Simulation summary

Task: estimate the MACE-MPA-0 (machine-learned potential) result for AgZn [P4/mmm] (initial space group Cmmm) (remark: doubtful).
Answer: formation enthalpy 0.0 eV per atom
Experimentally, AgZn (β-brass (B2), Pm-3m) has a formation enthalpy of -6.27 kJ/mol (298 K).

Task: estimate the DFT (PBEsol) result for A-type Lu₂O₃ [P3̄m1].
Answer: m_e* 0.39 m₀

Q: What does DFT (PBEsol) give for CdHgS2 [P3m1] (+1% uniaxial strain along [11-20]) (remark: doubtful: the gap is so narrow that the bands may be crossed or inverted)?
A: The calculated min. direct gap is 0.052 eV.

Task: estimate the DFT (PBEsol) result for KCdI₂Br [P4/mmm].
Answer: lattice parameter a 5.871 Å, c-axis length 5.418 Å, density ρ 4.315 g/cm3 and average distance from each atom to its closest neighbor 3.057 Å

Task: estimate the PET-OMAD-S (machine-learned potential) result for In3Ga5Sb8 [Pm].
Answer: bulk modulus B 44 GPa

Q: What does DFT (PBE) give for Ir11Ni [P-6m2] (+2.4% uniaxial strain along [1-100], other dimensions held)?
A: The average distance from each atom to its closest neighbor is 2.704 Å, the minimum first-shell distance around Ir is 2.612 Å and the longest Ir–X distance (X = first-shell neighbor) is 2.785 Å.

Task: estimate the MACE-MPA-0 (machine-learned potential) result for Pd₃AgCu₂Sn₂ [Pm] (remark: without LO-TO splitting).
Answer: ω_max(Γ) 175 cm^-1

Task: estimate the DFT (PBEsol) result for Si₃Ge₅ [Pm].
Answer: ⟨d_NN⟩ (Si site, 4-fold coordination) 2.407 Å

Task: estimate the PBE+D3(BJ) result for Zn₂PI [P3m1].
Answer: density ρ 4.749 g/cm3, average distance from each atom to its closest neighbor 2.407 Å, lattice parameter a 4.041 Å, c-axis length 7.135 Å and ⟨d_NN⟩ (P site, 4-fold coordination) 2.317 Å

Task: estimate the DFT (r2SCAN) result for RuNb₃O₈ [Immm] (at the lattice parameters of HfNb₃O₈).
Answer: near-Fermi-level density of states (DOS, window half-width ≈ 0.4 eV) 0.286 states/eV per atom

Task: estimate the DFT (PBEsol) result for AgBi2S3Br [P21/m] (-1.2% uniaxial strain along [100]).
Answer: longest Bi–X distance (X = first-shell neighbor) 3.212 Å and average lateral strain 0.410 %

Task: estimate the DFT (PBE) result for Lu₂Ni₃B₂C₄ [Cmmm].
Answer: lattice parameter a 7.401 Å, b-axis lattice constant 8.019 Å and c-axis length 3.516 Å

Task: estimate the DFT (PBEsol) result for SnSi2CGe2 [I-4m2].
Answer: calculated energy band gap 0.0 eV

Q: What does DFT (PBE) give for Pt₃S₄ [Fd3̄m]?
A: The calculated energy band gap is 0.0 eV.

Task: estimate the DFT (PBEsol) result for InBAlN₃ [P2₁].
Answer: calculated min. direct gap 2.513 eV

Task: estimate the DFT (PBEsol) result for delafossite CuScO₂ [R3̄m] (remark: without LO-TO splitting).
Answer: ω_max(Γ) 693 cm^-1

Task: estimate the DFT (PBEsol) result for TaHfMoC₃ [P3m1] (at the lattice parameters of TaWMoC₃).
Answer: near-Fermi-level density of states (DOS, window half-width ≈ 0.2 eV) 0.364 states/eV per atom

Q: What does DFT (PBEsol) give for CsCl-type RbBr [Pm-3m]?
A: The cell volume per atom is 34 A^3/atom.
When RbBr (Fm-3m) is measured, the volume is 40.65 Å³/atom (diffraction).

Task: estimate the WC result for a sheet of NbSnS4.
Answer: WF 6.2 eV

Q: What does SevenNet-l3i5+D3(BJ) (machine-learned potential) give for Zn₄Ta₂O₉ [P3̄c1] (biaxially strained by +2% in the (101̄0) plane)?
A: The cell volume per atom is 11 A^3/atom.

Task: estimate the WC result for Zr3ScN [Pm-3m] (at 1.5 GPa).
Answer: near-Fermi-level density of states (DOS, window half-width ≈ 0.2 eV) 0.907 states/eV per atom

Q: What does Stillinger-Weber (force field) give for Hg₄SeTe₂S [Pm] (ordered Pm structure with 46% unlike-atom pairs)?
A: The cell volume per atom is 30 A^3/atom.

Q: What does DFT (r2SCAN) give for BaSrZrTiO6 [Pmmm]?
A: The formation enthalpy is -3.5 eV per atom.

Task: estimate the PET-OMAD-S (machine-learned potential) result for In₂GaSb₃ [I4̄m2].
Answer: VRH shear modulus G 22.11 GPa, VRH-averaged elastic modulus E 56.84 GPa, elastic stiffness constant C11 77.56 GPa, elastic stiffness constant C12 20.98 GPa, elastic stiffness constant C13 34.73 GPa and elastic stiffness constant C33 61.62 GPa